Calculated properties

Compound	Space group	System	Method	Remark	Result	experiment
AuI	-	sheet	DFT (PBE)	-	hole mass (harmonic mean over directions) 0.443 m_e; mean in-plane Young's modulus of the sheet 5.57 N/m	-
α-PtO2	P63mc	uniaxially strained by -1% along [1-100]	PBE+D3(BJ)	-	mean transverse strain 0.333 %	-
Zr2Zn	I4/mmm	-	DFT (PBEsol)	-	volume 19.7 Å³ per atom	-
Mg3HgSeTe3	R3m	with the lattice vectors of Cd3HgSeTe3	DFT (PBEsol)	-	mean distance to the nearest neighbour 2.757 Å; mean distance from the Mg site to its 4 nearest neighbours 2.777 Å	-
GeSnS2	P4mm	-	HSE06@PBE	-	calculated band gap 0.64 eV	-
Cu2NiSnS4	Fmm2	-	DFT (PBEsol)	-	formation energy -0.36 eV per atom	-
cubic CsSnBr3	Pm-3m	uniaxially strained by +2% along [110]	DFT (PBE)	-	volume 41.5 Å³ per atom	-
SnGeSi2O8	P1	uniaxially strained by +1.5% along [001]	r2SCAN meta-GGA	-	longest distance from O to its first shell of neighbours 1.955 Å	-
HfTiCN	P3m1	-	PET-MAD-S 1.6 (machine-learned potential)	without LO-TO splitting	highest zone-center phonon 727 cm⁻¹	-
Sc4InN5	Immm	-	DFT-LDA	-	hole mass (harmonic mean over directions) 0.466 m_e	-
Ti3YN	Pm-3m	-	DFT (PBEsol)	-	formation energy -0.59 eV per atom	-
BaCaSb4O12	P-31m	-	DFT (PBEsol)	-	volume 14.6 Å³ per atom	-
c-HfO2	-	-	r2SCAN meta-GGA	-	volume 10.6 Å³ per atom	volume = 11.15 Å³/atom (diffraction)
SiSn	P3m1	-	DFT (PBEsol)	-	density of states within about 0.2 eV of the Fermi level 0.181 states/eV per atom	-
BaCd2Sb2	P-3m1	-	PBE+D3(BJ)	doubtful	density of states within about 0.2 eV of the Fermi level 0.033 states/eV per atom	-
NbWS3Te	P3m1	+1.6% (0001) biaxial strain	PBE+D3(BJ)	-	volume 19.9 Å³ per atom	-
CdTeMoO6	-	sheet, uniaxial strain ε_yy = -3%, y in-plane and ⊥ shortest lattice vector	PBE0@PBE	-	electron affinity 3.95 eV	-
Cd2AsI	R3m	-	DFT-LDA	-	lowest optical phonon at the zone centre (negative if imaginary) 28.72 cm⁻¹	-
CsNaF2	R-3m	(0001) biaxial strain, ε_∥ = +1.5%, ε_⊥ = 0	PET-OMAD-S+D3(BJ) (machine-learned potential)	-	energy relative to the unstrained cell 1.967 meV/atom; mean in-plane stress, positive in tension 1.120 GPa	-
HCdSCl	P63mc	-	HSE06@PBE	-	calculated smallest direct gap 3.533 eV	-
Ba2TiMnO6	P4/mmm	-	MACE-MPA-0 (machine-learned potential)	not the ground state	lowest optical phonon at the zone centre (negative if imaginary) -210.3 cm⁻¹	-
γ-Ge3N4	-	-	PBE+D3	-	calculated band gap 1.85 eV	-
HfZrSi2O8	I-4m2	-1.5% (110) biaxial strain	PET-OMat-S (machine-learned potential)	-	volume 10.9 Å³ per atom	-
RuFeTe4	P2/m	ε = +2% along [010], all other strain components zero	DFT-LDA	-	lowest optical phonon at the zone centre (negative if imaginary) 108.8 cm⁻¹	-